First-principles data

| Crystal | Symmetry | System | Theory | Remark | Result | experiment |
|---|---|---|---|---|---|---|
| GaCsTe2 | P-1, triclinic | - | PET-OMAD-S (machine-learned potential) | doubtful | lowest optical phonon frequency at Γ (imaginary shown as negative) 23.17 cm-1 | - |
| AlNbO4 | I-4m2 | +2% biaxial strain in the (001) plane | GGA-PBEsol | - | volume per atom 11.6 Å^3/atom | - |
| Bi2Ba5OTe | P4/mmm, tetragonal | - | MACE-MPA-0 (machine-learned potential) | - | lowest optical phonon frequency at Γ (imaginary shown as negative) 29.37 cm-1 | - |
| ScCdAsSe | R3m, rhombohedral | - | GGA-PBEsol | without LO-TO splitting | highest phonon wavenumber at q = 0 (without LO–TO splitting) 264 cm-1 | - |
| Mg2Sb2O7 | C2/m, monoclinic | - | GGA-PBEsol | - | volume per atom 13.7 Å^3/atom | - |
| Zn3Ni2IrZr3 | P-62m, hexagonal | - | GGA-PBEsol | - | lowest optical phonon frequency at Γ (imaginary shown as negative) 98.99 cm-1; phonon-limited in-plane resistivity ρab at 300 K 56.68 μΩ·cm; phonon-limited electrical resistivity ρc at 300 K 54.31 μΩ·cm; electron-phonon interaction constant lambda 0.547; electronic mean free path at T = 300 K 3.037 nm | - |
| LiO | P4_2/mnm, tetragonal | at p = 5 GPa | GGA-PBEsol | without LO-TO splitting | highest phonon wavenumber at q = 0 (without LO–TO splitting) 889 cm-1 | LiO (P63/mmc) at ambient pressure: highest zone-centre phonon = 790 cm⁻¹ (powder, Raman) |
| Zr3C2Si | P63/mmc | - | r²SCAN | - | crystallographic density Dx 5.926 g/cm³; average distance from each atom to its closest neighbor 2.393 angstrom; a 3.345 angstrom; lattice constant c 18.84 angstrom; average distance from the Zr site to its first coordination shell 2.334 angstrom | - |
| MgZnSn | F-43m | - | r²SCAN+SOC | - | volume per atom 21.6 Å^3/atom | - |
| Ge3PbC4 | P-6m2, hexagonal | - | GFN1-xTB (tight binding) | doubtful: it relaxed to a cell whose proportions differ from the given one's by over 8% | lowest optical phonon frequency at Γ (imaginary shown as negative) -361.1 cm-1 | - |
| In2ZnSiO6 | R-3, rhombohedral | - | PET-OMat-S+D3(BJ) (machine-learned potential) | - | elastic tensor component C44 61.88 GPa; Hill-averaged Poisson ratio 0.299; polycrystalline longitudinal sound velocity 6.281 km s⁻¹; isotropic aggregate VS 3.361 km s⁻¹; Debye characteristic temperature from elastic data 509.2 K | - |
| Sr4GeSeI2 | P2/m, monoclinic | - | r²SCAN | - | crystallographic density Dx 4.271 g/cm³; average distance from each atom to its closest neighbor 3.182 angstrom; a 8.002 angstrom; cell length b 4.654 angstrom; lattice constant c 8.338 angstrom; β (conventional cell) 108.8 degrees | - |
| Sn2Pb3CdSe4Te2 | C2, monoclinic | - | r²SCAN+SOC | doubtful: it includes the strain energy of another functional's geometry | mixing enthalpy with respect to Immm Pb2SnSe2Te and Immm Cd2SnSe2Te 6.045 meV per atom | - |
| Al2AgNaS4 | I-4, tetragonal | -2% biaxial strain parallel to (001) | r²SCAN+D3(BJ) | - | volume per atom 21.5 Å^3/atom | - |
| PtPd3Ti4Ge4 | P-43m, cubic | - | r²SCAN | - | calculated band gap Eg 0.72 eV | - |
| hcp Ni | - | [1-100]–[11-20] shear strain: +4.5% | HSE | doubtful: the cell isn't fully relaxed | calculated band gap Eg 0.00 eV | unstrained Ni (Fm-3m): band gap = 0 eV (a metal, no gap) |